Q: What does r²SCAN+D3(BJ) give for C$_{10}$H$_{7}$Sb$_{3}$ (P$\bar{1}$, No. 2)?
A: The mean atomic volume is 15.1 Å^3/atom.

Task: estimate the PBEsol result for TaPt$_{2}$S$_{4}$Te$_{2}$ (C2/m, No. 12) (biaxially strained by +1.5% in the (001) plane).
Answer: mean atomic volume 22.4 Å^3/atom

Q: What does PBEsol give for FeCoPtNi (Pmmm, No. 47) (biaxially strained by -0.5% in the (001) plane)?
A: The mean atomic volume is 11.9 Å^3/atom.

Q: What does PET-OMat-S (machine-learned potential) give for NbWCd2N4 (P-6m2)?
A: The mean atomic volume is 11.9 Å^3/atom.

Q: What does PET-MAD-S 1.6 (machine-learned potential) give for CaPt2GaPb (P4/nmm) (-0.8% biaxial strain in the (001) plane)?
A: The mean atomic volume is 21.2 Å^3/atom.

Task: estimate the r²SCAN+D3(BJ) result for fcc Ar (at a pressure of 1.5 GPa).
Answer: mean atomic volume 29.9 Å^3/atom

Task: estimate the MACE-MPA-0 (machine-learned potential) result for BeHgCuS$_{3}$ (Imm2, No. 44).
Answer: mean atomic volume 19.2 Å^3/atom

Task: estimate the HSE03 result for ordered Sr$_{0.5}$Ca$_{1.5}$RuGa (Cm, No. 8).
Answer: mean atomic volume 29.9 Å^3/atom

Task: estimate the r2SCAN result for SrAg2SeTe (P3m1) (-3% biaxial strain in the (10-10) plane).
Answer: mean atomic volume 26.3 Å^3/atom

Experiment gives LiSb3O8 (P21/c) a volume of 11.20 Å³/atom (diffraction).
Task: estimate the SevenNet-0 (machine-learned potential) result for LiSb$_{3}$O$_{8}$ (C2/m, No. 12).
Answer: mean atomic volume 14.6 Å^3/atom

Task: estimate the PBEsol result for Eu3ScPt4 (P4/mmm).
Answer: mean atomic volume 20.6 Å^3/atom

Q: What does optB86b-vdW give for B20 CrGe (P2$_{1}$3, No. 198) (parallel spin configuration)?
A: The mean atomic volume is 13.4 Å^3/atom.

Task: estimate the PBEsol result for RbPbP (P63mc).
Answer: mean atomic volume 32.5 Å^3/atom

Task: estimate the vdW-DF-cx result for PbCdSTe (R3m) (at 0.5 GPa).
Answer: mean atomic volume 26.6 Å^3/atom

Task: estimate the HSE06 result for Sc$_{3}$SiS$_{2}$ (Immm, No. 71).
Answer: mean atomic volume 18.5 Å^3/atom

Task: estimate the r2SCAN result for C15b MgYNi$_{4}$ (uniaxial [110] strain of +1%).
Answer: mean atomic volume 14.0 Å^3/atom

Q: What does r2SCAN give for GaIn5As3Sb3 (Pmm2)?
A: The mean atomic volume is 30.7 Å^3/atom.

Q: What does optB88-vdW give for NbRu$_{3}$ (I4/mmm, No. 139) (uniaxial [001] strain of -2.4%)?
A: The mean atomic volume is 14.7 Å^3/atom.

Experiment gives Ni3Fe (Pm-3m) a volume of 11.14 Å³/atom (diffraction).
Task: estimate the r²SCAN-L result for Ni$_{3}$Fe (P6$_{3}$/mmc, No. 194).
Answer: mean atomic volume 10.9 Å^3/atom

Task: estimate the HSE06 result for Hf5MnRh4 (P4/mmm).
Answer: mean atomic volume 16.9 Å^3/atom

Task: estimate the r2SCAN result for Pb4HgTe5 (C2/m).
Answer: mean atomic volume 33.7 Å^3/atom

Task: estimate the r2SCAN result for Zr$_{3}$NbN (Pm$\bar{3}$m, No. 221) (remark: doubtful: two programs disagree under PBEsol).
Answer: mean atomic volume 18.2 Å^3/atom

Q: What does HSE06+D3 give for thiourea (CH$_{4}$N$_{2}$S) phase VI (Pnma, No. 62) (at a pressure of 2 GPa)?
A: The mean atomic volume is 9.5 Å^3/atom.

Task: estimate the r2SCAN result for ordered In$_{0.8}$Ga$_{0.2}$Sb$_{0.8}$As$_{0.2}$ (I$\bar{4}$m2, No. 119).
Answer: mean atomic volume 32.6 Å^3/atom